We ran PBEsol+DMFT on sodium incorporated on the lithium sublattice (site 2 of 2) in defect antifluorite Li₆CoO₄ (sublattice concentration 1/24) and found that its largest paramagnetic-state d-shell local moment at long times is 2.851 μB and its largest instantaneous d-shell magnetic moment is 2.877 μB.

We ran PET-OMat-S (machine-learned potential) on Mg2 Si1 (Pnma) and found that its cell volume per atom is 19.8 Å³ per atom. In the lab, Mg2 Si1 (Fm-3m) shows a volume of 21.34 Å³/atom (diffraction).

When the (112̄0) V₂CGe MAX phase surface (film 4.5 angstroms in thickness) is calculated with HSEsol, the D(E) averaged from about 0.2 eV below to about 0.2 eV above E_F is 0.414 states/eV per atom.

We ran PET-OMAD-S (machine-learned potential) on a neutral tantalum-on-tungsten antisite defect in Si2 Ta2 W1 (P4/mbm) (relative to the pure elements, supercell of 30 atoms) and found that its E_form is -0.70 eV.